Computed values

[r2SCAN] HfAuNaO₃ [C2/m, monoclinic]: formation energy per atom = -2.4 eV per atom
[PBEsol] Ru₂FeMn [Ama2, orthorhombic]: cell volume per atom = 12 Å³/atom
[r2SCAN+rVV10] TaMgSbO₆ [Pbcn, orthorhombic]: formation energy per atom = -2.6 eV per atom
[r2SCAN+DMFT at 600 K with a fixed double counting, paramagnetic] 1T-niobium(IV) sulfide, double counting: fixed, bands: r2scan, kelvin: 600: charge gap of the paramagnetic DMFT solution = 0.0 eV, DMFT mass enhancement 1/Z = 1.10, largest long-lived local moment along one axis in paramagnetic DMFT = 0.15 μB, largest instantaneous local magnetic moment along one axis from DMFT = 1.66 μB; vs experiment: NbS2 (phase not stated): band gap = 0 eV (a metal, no gap)
[LDA] Mn₂CrNb₃Ge₃ [Amm2, orthorhombic]: modulus of rigidity (G) = 103 GPa, Young's modulus (Y) = 266 GPa
[r2SCAN] rutile hafnium(IV) oxide [P4₂/mnm, tetragonal], non-spin-polarized: cell volume per atom = 13 Å³/atom; vs experiment: HfO2 (P21/c): volume = 11.53 Å³/atom (diffraction)
[r2SCAN+rVV10] Ni₃WP₄ [P2₁/m, monoclinic]: D_calc = 7.84 g/cm³, cohesive energy (E_coh) = 5.11 eV per atom, electronic DOS g(E_F) = 0.354 per eV per atom
[r2SCAN] ErMnGa [Pnma]: formation energy per atom = -0.5 eV per atom
[r2SCAN] Al₂₂CuFe₁₁ [P4/mmm, tetragonal]: modulus of rigidity (G) = 114 GPa, Young's modulus (Y) = 264 GPa
[HSE06] RbTlI2Br2 [Pnma]: magnetic moment = 0.0 μ_B/atom
[r2SCAN] RbSiB3 [R-3m]: bulk modulus = 83 GPa
[r2SCAN+rVV10] In3NbS6 [I-4m2] (remark: the magnetic order is undecided): magnetic moment = 0.0 μ_B/atom
[r2SCAN] Cu₄CaO₃ [Pmma, orthorhombic]: D_calc = 6.03 g/cm³, energy above the convex hull of competing phases = 48 meV per atom, cohesive energy (E_coh) = 4.43 eV per atom, electronic DOS g(E_F) = 0.10 per eV per atom
[r2SCAN] GaNb₃Ge [Pmc2₁, orthorhombic]: bulk modulus = 184 GPa
[a learned potential, on a structure that the potential relaxed and DFT didn't] CuTiP [Pnma, orthorhombic]: equilibrium volume V_0 from ML force field relaxation only (no DFT relaxation) = 13.09 Å³/atom, energy of formation ΔE_f from a machine-learned interatomic potential at the geometry optimized with that potential rather than DFT = -0.737 eV per atom, ML-potential decomposition energy (negative if stable, structure relaxed by the potential and not by DFT) = 73 meV per atom
[PBEsol+DMFT at 600 K with a fixed double counting, paramagnetic] MnTiSi [Pnma, orthorhombic], double counting: fixed, bands: pbesol, kelvin: 600: charge gap of the paramagnetic DMFT solution = 0.0 eV, local magnetic moment at long times in dynamical mean-field theory = 1.69 μB, instantaneous local moment (DFT+DMFT) = 2.51 μB
[HSE06+D3] Fe2HfSe4 [C2/c]: site magnetic moment (max.) = 3.35 μB, spontaneous magnetization = 0.00 T, ferromagnetic stabilization energy relative to the lowest competing magnetic order = -158 meV per magnetic atom
[r2SCAN+rVV10] WMnSiS₆ [Pc, monoclinic]: formation energy per atom = -0.8 eV per atom
[r2SCAN+U] MgFeO2 [Fddd]: bulk modulus = 173 GPa
[r2SCAN+rVV10] Ga₃Te₂ [C2/m, monoclinic]: D_calc = 5.36 g/cm³, energy above the convex hull of competing phases = 172 meV per atom, cohesive energy (E_coh) = 2.98 eV per atom, electronic DOS g(E_F) = 0.01 per eV per atom
[PBEsol] V₃Nb₂Ge [R3̄m, rhombohedral]: D_calc = 7.77 g/cm³, energy above the convex hull of competing phases = 22 meV per atom, electronic DOS g(E_F) = 0.93 per eV per atom
[r2SCAN] TiV2N3 [Immm]: D_calc = 5.77 g/cm³, energy above the convex hull of competing phases = 52 meV per atom, cohesive energy (E_coh) = 6.23 eV per atom, electronic DOS g(E_F) = 0.33 per eV per atom
[r2SCAN] Cu2FeAlTe4 [P-4m2], (114) surface: surface energy γ = 0.4 J m⁻²
[HSE06] BaGe₂ (barium digermanide) [P4₃32, cubic]: calculated smallest direct band-gap energy E_g,dir = 0.56 eV, D_calc = 5.61 g/cm³, energy above the convex hull of competing phases = 40 meV per atom; vs experiment: BaGe2 (orthorhombic BaSi2 type, Pnma): density = 5.14 g/cm³; BaGe2 (orthorhombic, Pnma): band gap = 1.0 eV